Simulation summary

formula & symmetry & case & method & remark & result & measured \\
\hline
AlNi5 & Cmmm, no. 65 & - & EAM (force field) & - & average volume per atom 11.0 Å3/atom & - \\
S4SnV & R3m, no. 160 & - & optB88-vdW & - & formation energy -0.71 eV atom⁻¹ & - \\
ordered Mg0.5Zn0.5Se & P-4m2, no. 115 & (001) biaxial strain, ε = +0.75% & LDA & - & average volume per atom 23.6 Å3/atom & - \\
ZrPt2SSe5 & P3m1 & - & HSE06+D3(BJ) & - & calculated band-gap energy 0.00 eV & - \\
Al2Ga4N4PSb & Cm, no. 8 & (100) biaxial strain, ε = +3% & SOGGA & - & electronic density of states near the Fermi level (within about 0.4 eV) 0.180 states/eV per atom; E_strain 15.25 meV per atom; mean in-plane normal stress in the tension-positive convention 5.838 GPa & - \\
Zr2VFe3 & R-3m & - & PET-OMat-S (machine-learned potential) & - & minimum optical phonon frequency ω_min at the Γ point (imaginary modes negative) 131.2 1/cm & - \\
ordered In0.5Al0.5P0.5As0.5 & Pmc2_1, no. 26 & - & revTPSS & doubtful: it includes the strain energy of another functional's geometry & formation energy -0.32 eV atom⁻¹ & - \\
chalcopyrite As2GeZn & I-42d, no. 122 & - & HSE & - & average volume per atom 22.8 Å3/atom & volume 22.40 Å³/atom (diffraction) \\
Al6Si5 & R-3c & on the lattice of Al6Ge5 & HSE & - & calculated band-gap energy 0.96 eV & - \\
As3GaIn2 & Imm2, no. 44 & - & r²SCAN & without LO-TO splitting & top zone-centre optical mode 250 1/cm & - \\
GaMgSnY & Pmmm, no. 47 & - & MACE-MPA-0 (machine-learned potential) & - & Voigt–Reuss–Hill shear modulus 34.85 GPa; Young's modulus E in the Hill approximation 86.87 GPa; ν_VRH 0.246; polycrystalline longitudinal elastic wave velocity vl 4.335 km s⁻¹; polycrystalline shear wave velocity 2.515 km s⁻¹; elastic-constant Debye temperature TD 293.3 K & - \\
BFSe & Amm2, no. 38 & - & PBEsol+D3(BJ) & - & conduction-band effective mass 0.57 m_e & - \\